DFT results

Task: estimate the r2SCAN result for orthorhombic Lu₂Co₃Ga₉ (space group #63).
Answer: average partial charge on lutetium by Bader partitioning 1.55 e, average partial charge on cobalt by Bader partitioning -0.58 e and average partial charge on gallium by Bader partitioning -0.15 e

Task: estimate the r2SCAN result for tetragonal Mn₂NiPd₅ (space group #139).
Answer: magnetization M 1.31 μB per atom

Q: What does r2SCAN give for trigonal TiVMo (space group #156)?
A: The d ln M/d ln V is 9.34 and the K is 169 GPa.

Q: What does HSE06 give for trigonal ordered Rb₀.₅K₁.₅TeO₃ (space group #147)?
A: The calculated band gap is 4.73 eV.

Q: What does r2SCAN+U give for triclinic MgZn₂Mn₃O₈ (space group #1)?
A: The Curie–Weiss temperature is 62 K.

Q: What does r2SCAN give for cubic Ca₂Pd₆B (space group #225)?
A: The real relative permittivity (n² − k²) at 633 nm is -3.0 and the imaginary part of the dielectric constant at a wavelength of 633 nm is 19.

As measured, Rb4Zn7As7 (Cmcm) has a volume of 25.44 Å³/atom (173 K, diffraction).
Task: estimate the r2SCAN+rVV10 result for orthorhombic Rb₄Zn₇As₇ (space group #63).
Answer: volume 24.8 A^3/atom

Q: What does r2SCAN give for VMoIr2 (space group P4/mmm)?
A: The calculated band gap is 0.00 eV.

Q: What does r2SCAN give for orthorhombic In₃VO₇ (space group #63)?
A: The r2SCAN band gap without spin-orbit coupling is 1.73 eV.

Task: estimate the r2SCAN result for monoclinic LuNbO₄ (space group #12).
Answer: effective mass of holes in the b direction 3.2 m_0, m*h (23° off [101]) 9.1 m_0 and m*h (12° off [101̄]) 28 m_0

Q: What does r2SCAN give for monoclinic Hf₃SnO₈ (space group #3)?
A: The splitting of the top two valence bands is 0.02 eV.

Task: estimate the r2SCAN result for orthorhombic BaMg₄Ga₂ (space group #65).
Answer: first-neighbor distance r(Ga–Ga) 2.65 angstrom, nearest-neighbour Mg–Ga distance 2.81 angstrom and nearest-neighbour Ba–Ga distance 3.58 angstrom